Calculated properties

r2SCAN+D3(BJ) predicts that S replacing P (S_P) in Hg1 P2 (space group P-3m1) (site fraction 1/18) has a lattice constant a of 3.261 angstrom, a lattice parameter c of 7.343 angstrom, an average distance from the dopant site to its 3 nearest neighbors of 2.273 angstrom and a relative change in volume per atom of -1.160 %.

LDA gives the (11-20) surface of La2RuSi (space group R3m) (10.4 Å film) a vacuum work function of 3.33 eV.

DD-r2SCANH predicts that Co replacing S (Co_S) (site 3 of 3) in S3 Ti1 (space group P2₁/m) (site fraction 1/24) has a calculated widest band gap in the vicinity of the Fermi level of 0.643 eV, a calculated energy gap between occupied and unoccupied states of 0.643 eV, a total magnetic moment per cell of 1 μB and a largest atomic spin magnetic moment of 1.965 μB. As measured, undoped S3 Ti1 (P21/m) has a band gap of 1.07 eV (optical absorption).

SCAN+rVV10 predicts that a neutral Pd vacancy in PdAl3 (space group Pnma) (32-atom cell, Pd-rich) (remark: doubtful: it includes the strain energy of another functional's geometry) has an E_form of 3.18 eV.

PET-OMat-S (machine-learned potential) predicts that a neutral Hf vacancy (site 3 of 4) in Hf4VS9Te (space group P3m1) (45-atom cell, from the pure elements) (remark: doubtful: it includes the strain energy of another functional's geometry) has an E_form of 6.89 eV.

r²SCAN gives In replacing Mg (In_Mg) in ordered Mg₀.₅Zn₀.₅SiP₂ (space group I-4) (site fraction 1/5) a calculated widest band gap in the vicinity of the Fermi level of 1.587 eV and a calculated energy gap between occupied and unoccupied states of 0.000 eV.

r²SCAN gives the neutral O vacancy (V_O) (site 1 of 4) in Ba3 O9 Sn2 Ta1 (space group P2/m) (30-atom supercell) an average outward relaxation of the first-neighbor shell around the defect of -0.067 angstrom and a largest atomic shift in the host crystal of 0.231 angstrom.

PBEsol gives Al1 As3 B1 Ga1 (space group Pm) a formation enthalpy of -0.12 eV atom⁻¹.

HSE12s predicts that Mo3 S7 Se1 Ta1 (space group P3m1) has a DOS within ~0.4 eV of EF of 0.169 states/eV per atom.

PBEsol predicts that a Ni1 Yb1(010) slab (space group Pnma) (d_slab = 7.8 Å) has a vacuum work function of 3.25 eV.

HSE06 predicts that the neutral W vacancy (V_W) (site 1 of 2) in Mo3 W4 (space group C2/m) (28-atom supercell) has a DOS within ~0.4 eV of EF of 0.430 states/eV per atom.

PBEsol gives a thin film exposing the (10-10) face of Ga1 Hf2 Ni4 Zn1 (≈10 Å thick, Ni → Co substitution at the outermost Ni sites) a ⟨dNN⟩ of 2.413 angstrom, a z_max − z_min of the atomic positions of 9.055 angstrom and a distance from a substituted site to the nearest host atom in the film of 2.330 angstrom.

HSE06 predicts that Si replacing Ge (Si_Ge) in A15 Cr₃Ge (site fraction 1/8) (remark: doubtful: it includes the strain energy of another functional's geometry) has a ΔE_sub of -0.98 eV.

HSE06 gives a Fe1 Ga1 Ir1(10-10) slab (space group P-62m) (d_slab = 4.1 Å) a magnetic moment per atom of 1.30 μ_B/atom.

SCAN gives Cr substituting for Ge in PdNiGe (space group P4/nmm) (1 in 8) a DOS within ~0.4 eV of EF of 0.345 states/eV per atom, a near-EF spin polarization of 40.20 %, a total magnetic moment per cell of 3.46 μB and a largest atomic spin magnetic moment of 3.388 μB.

OFR2 gives Ga-III (space group I4/mmm) a DOS within ~0.2 eV of EF of 0.351 states/eV per atom and an average Fermi velocity of 17.36 10⁵ m/s.